First-principles data

When substitutional Nb on the Zr site (site 2 of 2) in ZrMoN2 in R-3 (site fraction 1/12) is calculated with DFT (PBEsol), the substitutional energy is 0.70 eV. We ran HISS on a two-dimensional crystal of WSSe in Pnma (layer number N = 1) and found that its EA is 3.66 eV. We ran DFT (PBEsol) on substitutional Fe on the Ti site in TiS2 in I41/amd (site fraction 1/8) (remark: doubtful: the moment doesn't fit the electron count, so bands are partly filled on this k-mesh) and found that its calculated energy separation between the highest filled and lowest empty states is 0.000 eV. We ran MACE-MPA-0 (machine-learned potential) on La2SbTe3 in P4/nmm (remark: without LO-TO splitting) and found that its top zone-centre optical mode is 151 cm⁻¹. When Co substituting for Ni in Mg5Ni in P-62m (1 in 6) is calculated with DFT (r2SCAN) (remark: doubtful), the net μ_spin per cell is 1.852 μ_B. When a (001)-oriented Ag6Al surface in C2/m (d_slab = 6.3 Å) is calculated with hybrid DFT (HSE06), the density of electronic states g(E) within roughly 0.2 eV on either side of the Fermi level is 0.254 states/eV per atom. When substitutional Y on the Sc site (site 3 of 5) in Sc5Cu5O13 in P1 (10% Y doping) is calculated with hybrid DFT (HSE06) (remark: doubtful), the calculated largest energy gap near the Fermi level is 0.780 eV, the calculated energy separation between the highest filled and lowest empty states is 0.572 eV, the net μ_spin per cell is 4 μ_B and the max. atomic spin moment ms is 0.694 μ_B. When the neutral O vacancy in Ag2PdO2 in C2/m (35-atom supercell, referenced to the pure elements) is calculated with DFT (PBEsol), the formation enthalpy is 1.49 eV. We ran hybrid DFT (HSE06) on Zn3P2O8 in P-1 and found that its absorption edge at α = 10 μm⁻¹ is 7.303 eV, its reflectance (589 nm) is 6.394 %, its refractive index at 589 nm is 1.677, its optical constant k at λ = 589 nm is 0.000, its refractive index at 193 nm is 1.904 and its optical constant k at λ = 193 nm is 0.027. When TiVSn in I4/mmm is calculated with DFT (r2SCAN), the calculated band gap Eg is 0.00 eV. When the (100) surface of Sc4TiAs5 in I4/m (8.4 Å film) is calculated with DFT (r2SCAN), the mean nearest-neighbor separation is 2.593 Å, the distance between the top and bottom atomic planes of the slab is 8.060 Å and the min. internuclear distance is 2.434 Å. When ScTlSe2 in R-3m is calculated with hybrid DFT (HSE06), the lattice parameter along the a axis is 3.962 Å, the c-axis length is 23.16 Å, the theoretical density is 6.445 g/cc, the mean nearest-neighbor separation is 2.871 Å and the average distance d_avg from Tl to the 6 nearest atoms is 3.293 Å. In experiments on ScTlSe2 (R-3m), a = 3.937, c = 23.194 Å (powder). When substitutional Br on the S site (site 4 of 4) in ZrMoS4 in P-3m1 (site fraction 1/32) is calculated with DFT (r2SCAN), the density of electronic states g(E) within roughly 0.4 eV on either side of the Fermi level is 0.304 states/eV per atom. When substitutional vanadium on the Au site in purple plague (AuAl2) (site fraction 1/8) is calculated with hybrid DFT (HSE06), the density of electronic states g(E) within roughly 0.4 eV on either side of the Fermi level is 0.332 states/eV per atom. We ran DFT (PBEsol) on TaNb5Ru6 in Immm and found that its enthalpy of formation is -0.27 eV per atom. When In3GaAl3N7 in R3m is calculated with DD-RSH-CAM, the calculated largest energy gap near the Fermi level is 1.889 eV and the calculated energy separation between the highest filled and lowest empty states is 1.889 eV. When a (110)-oriented IrNi4Zn5 surface in P4/mmm (d_slab = 4.1 Å) is calculated with DFT (PBEsol), the mean nearest-neighbor separation is 2.458 Å, the distance between the top and bottom atomic planes of the slab is 2.745 Å and the min. internuclear distance is 2.420 Å. When the neutral Pt vacancy in Pt2CuZn in R-3m (supercell size: 36 atoms) is calculated with r²SCAN+SOC, the density of electronic states g(E) within roughly 0.4 eV on either side of the Fermi level is 0.459 states/eV per atom. When Pb substituting for Sb in Rh4Zn3Sb in I4/mmm (1 in 4) is calculated with DFT (r2SCAN), the substitutional energy is 1.10 eV. We ran DFT (r2SCAN) on a (110)-oriented TaW2Mo surface in Fm-3m (d_slab = 4.5 Å) and found that its density of electronic states g(E) within roughly 0.2 eV on either side of the Fermi level is 0.880 states/eV per atom. When a (11-20)-oriented Mg2Zn3SSe4 surface in R3m (d_slab = 6.0 Å) is calculated with DFT (PBEsol), the EA is 3.55 eV. When the (001) surface of Pt2AuAg8 in C2/m (6.1 Å film) is calculated with optB88-vdW, the calculated band gap Eg is 0.00 eV. We ran DFT (r2SCAN) on Cd3Zn3S2Se4 in Pm and found that its hole conductivity effective mass (directional harmonic mean) is 0.344 m0. When Sr3Rh4Zn2 in C2/m is calculated with DFT (PBEsol), the enthalpy of formation is -0.30 eV per atom.